Calculated properties

crystal  symmetry  system  functional  remark  result  experimental value
HfPtS₂Se₂  P2/m  -  PBE+D3(BJ)  -  density 7.679 g/cm³; mean distance to the nearest neighbour 2.490 Å; lattice constant a 5.892 Å; lattice constant b 3.666 Å; lattice constant c 5.990 Å; β of the conventional cell 95.46 °  -
TiF₂Cl₂  Cmmm  -  rev-vdW-DF2  -  volume 23 Å³/atom  -
Fe2CoNi5  Pmmm  -2.4% biaxial strain in the (100) plane  GGA-PBEsol  -  lattice constant a 3.564 Å; lattice constant b 3.439 Å; lattice constant c 6.766 Å; density 9.293 g/cm³; mean distance to the nearest neighbour 2.408 Å; shortest distance from Fe to its first shell of neighbours 2.401 Å  -
W₃RuN₄  P3m1  -  PET-OMat-S (machine-learned potential)  -  bulk modulus 265 GPa  -
ilmenite-type ZnTiO3  R-3  +1.6% uniaxial strain along [11-20]  rigid-ion Morse (force field)  -  energy relative to the unstrained cell 2.028 meV/atom; uniaxial stress, positive in tension 3.907 GPa  -
Ga5P4As  R3m  -  GGA-PBEsol  doubtful  mean electron mass 0.32 m_e  -
sinoite (disilicon dinitride oxide)  -  under biaxial strain of +3% in the (001) plane  PBE+D3(BJ)  -  volume 12 Å³/atom  unstrained Si2N2O (Cmc21): volume = 11.76 Å³/atom (diffraction)
YScGaN3  P3m1  -  PET-OMat-S (machine-learned potential)  -  volume 12 Å³/atom  -
NaLiFe₂F₆  Amm2  -  GGA-PBEsol  -  longest distance from Fe to its first shell of neighbours 2.072 Å  -
beta-gallium(II) selenide  -  +1.12% shear deformation between [11̄00] and [0001]  LDA  -  computed band gap 0.8 eV  unstrained GaSe (P63/mmc): band gap = 2.0 eV
La5In3  P63/mcm  -  r²SCAN  -  density of states within about 0.4 eV of the Fermi level 1.254 states/eV per atom  -
monoclinic Nb6C5  C2/m  +1.2% biaxial strain in the (001) plane  SevenNet-l3i5 (machine-learned potential)  -  volume 13 Å³/atom  unstrained Nb6C5 (C2/m): volume = 12.00 Å³/atom (diffraction)
calcite-type VBO3  R-3c  -  GGA-PBEsol  -  density of states within about 0.2 eV of the Fermi level 0.410 states/eV per atom; spin polarisation near the Fermi level 100 %; largest spin moment on one atom 1.552 μB  -
In₃P₂As  Pmn2₁  -  LDA  doubtful: it includes the strain energy of another functional's geometry  energy relative to the Pmm2 order -0.749 meV/atom  -
PbSnSTe  P4/mmm  -  r²SCAN  -  lattice constant a 4.371 Å; lattice constant c 6.248 Å; density 6.754 g/cm³; mean distance to the nearest neighbour 3.091 Å  -
Hf₇Nb₂  P6̄m2  -  GGA-PBE  -  density of states within about 0.2 eV of the Fermi level 1.011 states/eV per atom  -
HfZr3N4  P4/mmm  -1.2% biaxial strain in the (001) plane  GGA-PBE  -  strain normal to the (001) plane 0.562 %  -
ordered Ge₀.₂₅Si₀.₇₅O₂  P321  biaxially strained by +2% in the (0001) plane, cell otherwise fixed  GGA-PBEsol  -  computed smallest direct gap 4.476 eV  -
Hf₂TaNbC₄  Imma  ordered, space group Imma, 46% unlike pairs  PET-MAD-S 1.6 (machine-learned potential)  -  energy relative to the P2/m order -0.324 meV/atom  -
Rb2V2CrO7  P-421m  -  PBE+U  -  energy of formation -2.4 eV/atom  -
Ta3VO10  Pm  -  GGA-PBEsol  -  mean distance from the V site to its 6 nearest neighbours 1.930 Å  -
MnFe₃  Cmmm  -  MEAM (force field)  -  bulk modulus 164 GPa  -
V₄CN₃  Cmmm  -  r²SCAN  -  volume 9 Å³/atom  -
NiCu₂  I4/mmm  under biaxial strain of +1.6% in the (001) plane  rev-vdW-DF2  -  volume 12 Å³/atom  -
FeCoF₂Cl₂  Cmmm  -  MACE-MPA-0 (machine-learned potential)  -  volume 17 Å³/atom  -
ordered Sn₀.₅Ge₂.₅N₄  Pm  -  r²SCAN  doubtful  hole mass (harmonic mean over directions) 5.060 m_e  -
calcium fluoride (CaF₂)  Pmc2₁  -  PBE0@PBE  -  computed band gap 9.6 eV  CaF2 (Fm-3m): band gap = 12.0 eV
SiCO₄  C2  -  PW91  doubtful: it includes the strain energy of another functional's geometry  energy of formation -1.9 eV/atom  -
Cd4SeTe3  Cm  -1.2% biaxial strain in the (100) plane  GGA-PBEsol  -  computed band gap 0.3 eV  -
ReFe₂Si₇  Cmcm  -  GGA-PBE  -  energy of formation -0.3 eV/atom  -
PtNi₃Si₄  Pm  biaxially strained by +1.5% in the (001) plane, cell otherwise fixed  LAK  -  computed band gap 0.0 eV  -
alpha-Zr  P63/mmc  -1.5% biaxial strain in the (10-10) plane  EAM (force field)  -  energy relative to the unstrained cell 4.995 meV/atom; mean in-plane stress, positive in tension -2.294 GPa  -